DFT results

crystal & symmetry & theory & result & experiment \\
\hline
cesium calcium cadmium fluoride Cs₄CaCd₃F₁₂ & Im3̄m & HSE06 & calculated energy band gap 6.00 eV & - \\
rubidium magnesium niobium fluoride Rb₂Mg₃NbF₁₂ & R3̄m & r²SCAN & electron DOS effective mass 31 mₑ; CB effective density of states at room temperature 4.4e+21 cm^-3; CB1–CB2 separation within the CBM spin channel 0.00 eV; spin splitting between the conduction band edges 0.42 eV; hole DOS effective mass 23 mₑ; valence-band effective DOS at room temperature 2.8e+21 cm^-3 & - \\
CH₂O₂·HF & Pnma & r2SCAN+SOC & spin-orbit-induced spin splitting in the valence band 0.00 meV; valence-band spin-splitting coefficient α 0.00 eV Å; conduction-band spin splitting 0.00 meV; spin-splitting parameter α of the conduction band 0.00 eV Å & - \\
Ca₃Si₂As₄ & P2₁/c & r²SCAN & average volume per atom 23.8 Å^3/atom & volume = 23.92 Å³/atom (diffraction) \\